Formula	Symmetry	Case	lab value	Functional	Remark	V/N [Å^3/atom]
calcium peroxide	Cmcm, No. 63	-3% biaxial strain parallel to (001)	-	r²SCAN	-	13.4
ordered AgTe0.25S1.75	P1, No. 1	-	-	r²SCAN	-	22.7
NbWMo2Se8	Pmm2	-	-	GFN1-xTB (tight binding)	-	18.9
MgInZr8Au2	I4/mmm, No. 139	-	-	GGA-PBEsol	-	21.2
Li2InI3	P-4m2	at 4 GPa	-	PET-OMAD-S (machine-learned potential)	-	27.8
ZrTiPd	P4/nmm, No. 129	-	-	optPBE-vdW	-	18.3
2H-indium arsenide	-	under uniaxial strain of +0.8% in the [0001] direction	unstrained InAs (F-43m): volume = 27.79 Å³/atom (diffraction)	HSE	-	28.5
ordered CdGe0.5Si0.5As2	I-4, No. 82	external pressure of 1.5 GPa	-	PET-OMAD-S (machine-learned potential)	-	23.8
TaCo2Cu	P4/mmm, No. 123	-	-	SG4	-	12.0
Ta6O	C2/m, No. 12	external pressure of 5 GPa	-	BEEF-vdW	-	16.2
HfAuSn	F-43m, No. 216	-	-	vdW-DF3-opt1	-	22.3
Nb2Ta	C2/m, No. 12	under uniaxial strain of +1% in the [100] direction	-	rev-vdW-DF2	-	17.9
cesium hexafluorostannate	P-3m1, No. 164	-	-	mBEEF	-	20.1
Ta3Mo	Immm, No. 71	-	-	GGA-PBEsol	-	17.0
AgCuGa2Te3S	Cm, No. 8	-	-	HISS	-	26.3
GeSb2STe3	R3m	-	-	rev-vdW-DF2	-	30.4
WFe3Si2	P4/mmm	-	-	PET-OMat-S (machine-learned potential)	-	11.4
SnBi3	Pmm2, No. 25	-	-	LDA	-	31.3
Cs2AcLaS4	P2/m, No. 10	-	-	r²SCAN	-	34.1
ordered Ge0.375Sn0.625	R3m, No. 160	-	-	LDA	-	29.8
Mo2Si3C5	R3m, No. 160	-	-	HSE	-	11.1
Ba2LaRuO6	R-3, No. 148	under uniaxial strain of -1% in the [0001] direction	unstrained Ba2LaRuO6 (P-1): volume = 15.59 Å³/atom (diffraction)	r²SCAN	not the ground state	15.6
Ga3AlP4	P-4m2	-1.5% biaxial strain in the (001) plane	-	BEEF-vdW	-	20.6
AlBAs2	Pmn21, No. 31	-	-	PET-OMat-S (machine-learned potential)	-	18.4
La2SbS	C2/m, No. 12	-	-	HSE03	-	30.4
InGaSe2I2	Cm	-0.75% biaxial strain in the (010) plane	-	PET-OMat-S+D3(BJ) (machine-learned potential)	-	32.1
Ti3Si	Pm-3n, No. 223	-	-	LDA	-	14.6
Zr3Ti3Te4	Amm2	+1% uniaxial strain along [100]	-	LDA	-	22.7
half-Heusler ZrRuTe	-	-	-	GGA-PBEsol	-	20.3
Hf2NbSe2Te4	P3m1, No. 156	-	-	LDA	-	25.4
Ag3Cu	I4/mmm, No. 139	-	-	EAM (force field)	-	16.0
InZn2Sn	Fm-3m, No. 225	-	-	WC	-	20.6